Calculated properties

| crystal | space group | case | method | remark | result | expt. |
|---|---|---|---|---|---|---|
| intermetallic CaZrRh₂In₁₀ | Pmmm | - | r2SCAN | doubtful: it includes the strain energy of another functional's geometry | E_form -0.42 eV/atom | - |
| CoRh2O4 | Fd-3m | -0.75% biaxial strain in the (001) plane | PBE | - | magnetization M 0.43 μB per atom | - |
| HgPSe₃ | C2/m | +2% biaxial strain in the (001) plane | PET-MAD-S 1.6+D3(BJ) (machine-learned potential) | - | strain energy 5.019 meV per atom; mean biaxial stress (tension positive) 1.548 GPa | - |
| Ca2SnTiO6 | Pmm2 | - | PBE | doubtful | directional harmonic mean hole mass ⟨1/mh*⟩⁻¹ 1.721 m₀ | - |
| indium aluminum oxide InAlO₃ | R3c | - | PBEsol | - | lowest zone-centre optic mode frequency (negative when imaginary) 144.8 cm^-1; relative permittivity εr (electronic contribution, averaged over directions) 4.213 | - |
| Cd | P6/mmm | - | PBE | - | volume 23.6 Å^3/atom | Cd (P63/mmc): volume = 21.59 Å³/atom (diffraction) |
| hafnium tungsten nitride HfW₇N₈ | Cmmm | - | PBEsol | - | electronic density of states near the Fermi level (within about 0.4 eV) 0.503 states/eV per atom | - |
| copper indium tin oxide CuInSn₂O₆ | Pmm2 | +2.4% uniaxial strain along [001] | PBEsol | - | magnetization M 0.03 μB per atom | - |
| LaIr2Si2 | P4/nmm | +2% uniaxial strain along [001] | PBEsol | - | volume 17.4 Å^3/atom | unstrained LaIr2Si2 (I4/mmm): volume = 17.18 Å³/atom (diffraction) |
| calcium chloride CaCl₂ | Fm3̄m | - | PBE | - | electron effective mass m* 0.85 m₀ | - |
| lanthanum gallium aluminum oxide La₂GaAlO₆ | P4/mcc | - | PBEsol | - | E_form -3.12 eV/atom | - |
| strontium vanadium phosphide SrVP₂ | Cmce | - | PET-OMat-S (machine-learned potential) | - | lowest zone-centre optic mode frequency (negative when imaginary) -35.18 cm^-1 | - |
| BaBrI | F-43m | at 4 GPa | MACE-MPA-0+D3(BJ) (machine-learned potential) | without LO-TO splitting | highest Γ-point phonon frequency 113 cm^-1 | - |
| intermetallic RuCuAl | F4̄3m | - | r2SCAN | - | volume 15.8 Å^3/atom | - |
| lithium iron arsenide LiFeAs | P4/nmm | - | AM05 | - | magnetization M 0.39 μB per atom | - |
| LaYAl2O6 | Imm2 | - | r2SCAN | doubtful | directional harmonic mean hole mass ⟨1/mh*⟩⁻¹ 1.067 m₀ | - |
| IrPdSi2 | Pmn21 | +3% biaxial strain in the (001) plane | rSCAN | - | electronic density of states near the Fermi level (within about 0.2 eV) 0.163 states/eV per atom | - |
| GeAs2S2Te2 | Imm2 | - | r2SCAN | - | E_form 0.05 eV/atom | - |
| beryllium zinc oxide BeZnO₂ | P3m1 | -1.5% uniaxial strain along [1-100], other dimensions held | LDA | - | calculated direct gap Eg,dir 2.098 eV | - |
| ZrTiN2 | R-3m | - | WC | doubtful: it includes the strain energy of another functional's geometry | E_form -1.89 eV/atom | - |
| hafnium titanium tin sulfide Hf₂TiSnS₈ | - | 2D sheet, +1% uniaxial strain in its plane, at right angles to a shortest lattice vector | PBE | - | calculated direct gap Eg,dir 0.932 eV | - |
| YCd3 | Fm-3m | - | rev-vdW-DF2 | - | volume 22.9 Å^3/atom | volume = 25.45 Å³/atom (diffraction) |
| strontium tin antimonide SrSn₂Sb₂ | P3̄m1 | - | WC | - | electronic density of states near the Fermi level (within about 0.2 eV) 0.539 states/eV per atom | - |
| tin tungsten oxide SnWO₅ | Pm | +1.6% biaxial strain in the (001) plane | PBEsol | - | mean biaxial stress (tension positive) 4.138 GPa | - |
| AgCu2Al | F-43m | - | PET-MAD-S 1.6 (machine-learned potential) | - | GH 29.15 GPa; Young's modulus (Voigt–Reuss–Hill average) 81.16 GPa; elastic constant C11 129.0 GPa; elastic constant C12 123.6 GPa; elastic constant C44 84.61 GPa; Poisson's ratio (Hill) 0.392 | - |
| CaSi | Fm-3m | - | revPBE | doubtful: it includes the strain energy of another functional's geometry | E − E(Cmcm) 746.3 meV per atom | - |
| BaSrOSe | P4/mmm | - | vdW-DF-C09 | - | volume 26.7 Å^3/atom | - |
| intermetallic MoW₃ | P2/m | - | PBEsol | - | electronic density of states near the Fermi level (within about 0.2 eV) 0.489 states/eV per atom; Fermi velocity averaged over the Fermi surface 7.222 10⁵ m/s | - |
| GaAlO3 | R-3 | R-3 order with 62% unlike pairs | PBE | - | density ρ 5.094 g/cm³; mean distance to the closest neighbouring atom 1.914 Å; a-axis length 4.939 Å; c 26.80 Å | - |
| intermetallic LaVZn₂ | P4/mmm | - | WC | not the ground state | Fermi velocity averaged over the Fermi surface 2.420 10⁵ m/s; spin polarization P close to the Fermi level 3.34 %; largest on-site spin moment 1.596 μ_B | - |
| intermetallic Fe₄Co₃Ni | Cmmm | - | r2SCAN | - | magnetization M 2.25 μB per atom | - |
| beta-quartz GeO2 | P6222 | - | PBE+D2 | doubtful: it includes the strain energy of another functional's geometry | E_form -1.53 eV/atom | GeO2 (phase not stated): formation enthalpy = -580 kJ/mol (298 K) |